r²SCAN+D4 gives TiSe2 (space group R-3m) a volume per atom of 23 Å^3/atom. When TiSe2 (P-3m1) is measured, the volume is 21.60 Å³/atom (diffraction). r²SCAN predicts that alpha-NaBH4 (space group F-43m) has a volume per atom of 9 Å^3/atom. vdW-DF-cx gives Lu2TlTe6 (space group I4/mmm) a volume per atom of 30 Å^3/atom. r²SCAN gives Ga2AgLi (space group Fm-3m) a volume per atom of 16 Å^3/atom. r²SCAN+rVV10 predicts that antifluorite Rb2S (space group Fm-3m) has a volume per atom of 38 Å^3/atom. As measured, Rb2S (Fm-3m) has a volume of 37.31 Å³/atom (diffraction). vdW-DF3-opt2 gives PdCdBi2O6 (space group R3) a volume per atom of 14 Å^3/atom. r²SCAN predicts that cadmium metasilicate (space group R-3) has a volume per atom of 10 Å^3/atom. Experiment gives CdSiO3 (P21/c) a volume of 12.62 Å³/atom (293 K, diffraction). r²SCAN predicts that TaHfCAs (space group P-6m2) has a volume per atom of 15 Å^3/atom. r²SCAN+rVV10 predicts that K2GaAlTe4 (space group I-42m) has a volume per atom of 36 Å^3/atom. PBE predicts that thallium monosulfide (space group I4/mcm) has a volume per atom of 28 Å^3/atom. In experiments on it, the volume is 25.76 Å³/atom (diffraction). r²SCAN gives PtCdBa2O4 (space group P4/mmm) a volume per atom of 17 Å^3/atom. r²SCAN gives OsMo2V2 (space group R-3m) a volume per atom of 14 Å^3/atom. r²SCAN+rVV10 gives TlCl3 (space group I4/mmm) a volume per atom of 29 Å^3/atom. r²SCAN+rVV10 predicts that Ca2PI (space group R-3m) has a volume per atom of 29 Å^3/atom. When it is measured, the volume is 29.75 Å³/atom (diffraction). r²SCAN+rVV10 predicts that tetragonal BiOI (space group P4/nmm) has a volume per atom of 25 Å^3/atom. Experiment gives BiOI (P4/nmm) a volume of 24.16 Å³/atom (diffraction). r²SCAN+rVV10 predicts that BaZnAlI7 (space group P1) has a volume per atom of 43 Å^3/atom. HSE06+D3 gives ordered In0.5Ga0.5Te (space group R3m) a volume per atom of 31 Å^3/atom. r²SCAN predicts that Ta3Li4Na5S12 (space group I-42m) has a volume per atom of 25 Å^3/atom. r²SCAN+U gives WMn3O6 (space group R3) a volume per atom of 12 Å^3/atom. In experiments on WMn3O6 (R-3), the volume is 11.96 Å³/atom (diffraction). r²SCAN predicts that SrNi2Si (space group P63/mmc) has a volume per atom of 18 Å^3/atom. HSE06 predicts that magnesite (magnesium carbonate) has a volume per atom of 9 Å^3/atom. Experimentally, it has a volume of 9.32 Å³/atom (diffraction). optB86b-vdW predicts that Sb(NH2)S (space group Immm) has a volume per atom of 15 Å^3/atom. r²SCAN predicts that Tl3PO4 (space group P63) has a volume per atom of 20 Å^3/atom. PBE gives CoLiH3 (space group Pm-3m) a volume per atom of 7 Å^3/atom. r²SCAN+rVV10 predicts that KNbB2O6 (space group R-3) has a volume per atom of 12 Å^3/atom. r²SCAN gives CsNa2PS4 (space group I-42m) a volume per atom of 27 Å^3/atom. r²SCAN+rVV10 predicts that LaBa2Sb2 (space group P-3m1) has a volume per atom of 48 Å^3/atom. r²SCAN+rVV10 gives AcBr2F (space group P63/mmc) a volume per atom of 29 Å^3/atom. r²SCAN gives LiSi8 (space group R3m) a volume per atom of 18 Å^3/atom. PBEsol predicts that MgThHo2As4 (space group P4/mmm) has a volume per atom of 24 Å^3/atom. PBEsol gives anatase iridium oxide a volume per atom of 12 Å^3/atom. Experiment gives IrO2 (P42/mnm) a volume of 10.68 Å³/atom (diffraction). r²SCAN gives Ti2PbBaO6 (space group I4mm) a volume per atom of 13 Å^3/atom.